DFT results

| crystal | space group | case | method | result | lab value |
|---|---|---|---|---|---|
| Zr8MnNi | C2/m | 2/2 SL | r²SCAN | formation energy from the elements 0.0 eV atom⁻¹ | - |
| LaRuIrAsSi | P4mm | 1 + 1 superlattice | MACE-MPA-0 (machine-learned potential) | bulk modulus 129 GPa | - |
| Cu5Au5Sn2 | P2 | 1/1 SL | SevenNet-0 (machine-learned potential) | isotropic shear modulus μ (Hill approximation) 10.32 GPa; VRH-averaged elastic modulus E 30.08 GPa; Voigt-Reuss-Hill Poisson ratio ν_VRH 0.457; longitudinal sound velocity vl (polycrystalline) 3.182 km s⁻¹; polycrystalline shear wave velocity 0.892 km s⁻¹; Debye temperature (elastic) 119.1 K | - |
| HfZrCuAgSn4 | Pmm2 | 1/1 SL | r²SCAN | mean nearest-neighbour (NN) distance of silver for a coordination number of 12 2.973 angstrom | - |
| modified-fluorite RuO2 | - | - | GGA-PBEsol | mean atomic volume 9 Å^3/atom | RuO2 (P42/mnm): volume 10.45 Å³/atom (diffraction) |
| SrCaAg2AsP | P-3m1 | 2 + 2 superlattice | PET-OMAD-S (machine-learned potential) | bulk modulus 60 GPa | - |
| SrPt2GeSi | P4/nmm | - | GGA-PBEsol | formation energy from the elements -0.9 eV atom⁻¹ | - |
| ordered ZrTaSe0.5S0.5Te3 | P3m1 | 2/2 SL | r2SCAN+D3(BJ) | mean atomic volume 27 Å^3/atom | - |